* Cu2InAlSe4 (I-4), interstitial H: the study of a defect (r2SCAN, against HSE06's band edges) defect's formation energy in mid-gap, under the growth that favours it 1.73 eV
* Y6CdTcSi8O28 (P1): r2SCAN (remark: the magnetic order is undecided) net moment 0.1 μB/atom
* Li7AsO2 (Fd-3m), (110) surface, another cut: r2SCAN (remark: perhaps lowered by a distortion) surface energy 1.0 J/m2
* trigonal NiCsGe4As6Te18 (P-3m1, #164): r2SCAN+rVV10 volume 37 Å³/atom
* monoclinic HfZn16Cd15SiTe31 (Cm, #8): r2SCAN volume 32 Å³/atom
* tetragonal Os4LaB4 (P42/n, #86): r2SCAN volume 13 Å³/atom
* rhombohedral PtTi2BN (R-3m, #166), (0001) surface plane: r2SCAN work function 4.2 eV
* Hf4Ir2Pd2Sn2SbAs (C2), (210) surface: r2SCAN (remark: may be polar) surface energy 1.8 J/m2
* tetragonal vanadium(IV) sulfide (VS2) (I-4m2, #119): r2SCAN net moment 0.3 μB/atom
* brownmillerite ScFeSr2O5: r2SCAN+U volume 14 Å³/atom
* NaLaTi2O6 (R32): r2SCAN density 5.10 g/cm³, energy above competing phases 24 meV/atom, cohesive energy 6.45 eV/atom
* cubic MnAg7O12 (F-43m, #216), (110) surface plane, NSP calculation: r2SCAN surface energy 0.7 J/m2
* orthorhombic Al4AsP3 (Pmn21, #31): r2SCAN volume 21 Å³/atom
* cubic OsScBa2O6 (Fm-3m, #225): r2SCAN density 7.41 g/cm³, energy above competing phases -119 meV/atom, cohesive energy 6.12 eV/atom
* monoclinic AcSBr (P21/c, #14), V_{S}: the study of a defect in DD-RSH-CAM (with r2SCAN+rVV10's lattice and size correction) anion vacancy's donor level below the conduction-band bottom, by DD-RSH-CAM 1.45 eV, defect's acceptor level by DD-RSH-CAM, above the valence-band top 4.65 eV, defect's deepest level by DD-RSH-CAM, from the nearer band edge 2.21 eV
* W3SeF16 (P1): r2SCAN electronic permittivity by r2SCAN 2.51
* trigonal HfSeS (P-3m1, #164): HSE06 calculated least direct gap 1.85 eV, calculated band gap with spin-orbit coupling 0.87 eV
* hexagonal niobium diboride: r2SCAN, with faces that a learned potential relaxed and DFT didn't formation energy of a 5 nm particle, from slabs that a learned potential relaxed and DFT didn't -0.577 eV per atom
* triclinic ReW7CuSr23O48 (P1, #1): r2SCANh calculated band gap 2.0 eV
* orthorhombic PdCe4O9 (Fmmm, #69): r2SCAN density 7.23 g/cm³, energy above competing phases 35 meV/atom, cohesive energy 6.49 eV/atom
* orthorhombic Li2WO4·H2O (Ama2, #40): HSE06 calculated band gap 6.8 eV
* hexagonal potassium fluoride (KF) (P63/mmc, #194): r2SCAN+rVV10 calculated least direct gap 6.87 eV; vs experiment: KF (NaCl structure, Fm-3m): band gap 11.0 eV (approximate value)
* trigonal Mg2BaN2 (P-3m1, #164), (01-12) surface plane: r2SCAN+rVV10 surface energy 0.8 J/m2
* monoclinic Hf2Sc5B13 (Pm, #6): r2SCAN calculated band gap 0.0 eV
* Ba5Ca3Te8 (R-3m): r2SCAN+rVV10 bulk modulus 35 GPa
* triclinic NbNiF8 (P-1, #2), (001) surface plane: HSE06, with the vacuum from r2SCAN+rVV10 ionisation energy by HSE06 10.17 eV, electron affinity by HSE06 at the most stable face 8.22 eV
* Sr8CuSn7O24 (P-1): r2SCANh net moment 0.0 μB/atom
* RbYHf2O6 (P21/c): r2SCAN+rVV10 bulk modulus 114 GPa
* tetragonal V2CuK2O8 (P4bm, #100): r2SCAN+U largest atomic moment 1.11 μB, magnetisation 0.00 T, lead of parallel spins over the best other order -2 meV per magnetic atom
* monoclinic CaBiGeOHSe3 (C2/m, #12): r2SCAN+rVV10 density 5.53 g/cm³, energy above competing phases 97 meV/atom, cohesive energy 3.80 eV/atom
* tetragonal tin tetrafluoride (SnF4) (I4/mmm, #139): HSE06 calculated band gap 5.7 eV
* trigonal barium zinc tungstate (Ba2ZnWO6) (P-3m1, #164): r2SCAN+rVV10 volume 14 Å³/atom; vs experiment: Ba2ZnWO6 (Fm-3m): volume 13.37 Å³/atom (diffraction)